First-principles data

compound & symmetry & case & functional & computed band gap [eV] & measured \\
\hline
tetragonal BiOI & - & geometry from r2SCAN plus rVV10 nonlocal correlation & G0W0 from r2SCAN, plus r2SCAN's shift by spin-orbit coupling & 2.36 & band gap = 1.89 eV \\
AlVTe2O8 & P21/c & - & DFT-PBEsol & 2.58 & band gap = 2.9 eV (UV-vis diffuse reflectance) \\
monoclinic NaSbS2 & - & geometry optimized with r2SCAN & HISS & 1.79 & band gap = 1.73 eV (monoclinic, powder, 300 K, UV-Vis diffuse reflectance) \\
marcasite-type OsP2 & - & - & HSE06+D3 & 1.46 & band gap = 1.13 eV (powder, 298 K, diffuse reflectance) \\